Calculated properties

| compound | space group | system | functional | result | observed |
|---|---|---|---|---|---|
| L12 PtPd3 | - | under biaxial strain of -2% in the (001) plane | DFT-r2SCAN | lowest q = 0 optical phonon frequency ν_opt (minus sign if imaginary) 128.2 cm-1 | - |
| CuAgAl2S2Se2 | P1, triclinic | - | DFT-PBEsol | lowest q = 0 optical phonon frequency ν_opt (minus sign if imaginary) 47.07 cm-1 | - |
| AlGa3P4 | P3m1 | - | PET-MAD-S 1.6+D3(BJ) (machine-learned potential) | lowest q = 0 optical phonon frequency ν_opt (minus sign if imaginary) 66.71 cm-1 | - |
| scheelite-type BaWO4 | I41/a | +3% biaxial strain in the (001) plane | DFT-r2SCAN | lowest q = 0 optical phonon frequency ν_opt (minus sign if imaginary) 68.61 cm-1; mean high-frequency relative permittivity 3.217; static refractive index n(0) averaged over directions 1.794; optical birefringence (extraordinary minus ordinary) -0.001 | unstrained BaWO4 (I41/a): refractive index 1.84 |
| Zr4Si2CN | P-3m1, trigonal | under biaxial strain of -1.5% in the (0001) plane | DFT-r2SCAN | lowest q = 0 optical phonon frequency ν_opt (minus sign if imaginary) 86.29 cm-1 | - |
| GaAl3N3P | Amm2, orthorhombic | - | DFT-PBEsol | lowest q = 0 optical phonon frequency ν_opt (minus sign if imaginary) 92.31 cm-1 | - |
| GaAl3As2PSb | Pm | - | DFT-PBEsol | lowest q = 0 optical phonon frequency ν_opt (minus sign if imaginary) 49.84 cm-1 | - |
| Cd5Se3Te2 | Imm2, orthorhombic | - | DFT-PBEsol | lowest q = 0 optical phonon frequency ν_opt (minus sign if imaginary) 29.92 cm-1 | - |
| PdCu | P4/mmm, tetragonal | in the AuCu lattice | DFT-PBEsol | lowest q = 0 optical phonon frequency ν_opt (minus sign if imaginary) 145.3 cm-1 | - |
| CsRb2ReO4 | I-4, tetragonal | - | DFT-HSE06 | lowest q = 0 optical phonon frequency ν_opt (minus sign if imaginary) 47.85 cm-1 | - |
| Ga2Al5As5Sb2 | R3m, rhombohedral | - | DFT-r2SCAN | lowest q = 0 optical phonon frequency ν_opt (minus sign if imaginary) 35.15 cm-1; isotropic average of the lattice thermal conductivity tensor at 300 K 31.28 W/m·K; lattice thermal conductivity perpendicular to the c axis at 300 K 38.87 W/m·K; direction-averaged lattice contribution to the thermal conductivity at 300 K with every element isotopically pure 31.58 W/m·K | - |
| MgZr2Rh | P4mm, tetragonal | at p = 4.5 GPa | MACE-MPA-0 (machine-learned potential) | lowest q = 0 optical phonon frequency ν_opt (minus sign if imaginary) 117.5 cm-1 | - |